{"compound": "bismuth oxyfluoride", "space_group": "P6_3mc", "method": "optPBE-vdW", "atomic volume [Å3/atom]": 14.7, "lab value": "BiOF (P4/nmm): volume 14.66 Å³/atom (diffraction)"}
{"compound": "SrZrPt2Zn2", "space_group": "P-3m1", "method": "GAM", "atomic volume [Å3/atom]": 21.6}
{"compound": "beta-molybdenum monoboride", "space_group": "Cmcm", "system": "+1% biaxial strain in the (010) plane", "method": "DFT (r2SCAN)", "atomic volume [Å3/atom]": 10.4, "lab value": "unstrained MoB (I41/amd): volume 10.23 Å³/atom (diffraction)"}
{"compound": "Hf2Nb2Zn", "space_group": "I4/mmm", "method": "DFT (r2SCAN)", "atomic volume [Å3/atom]": 18.8}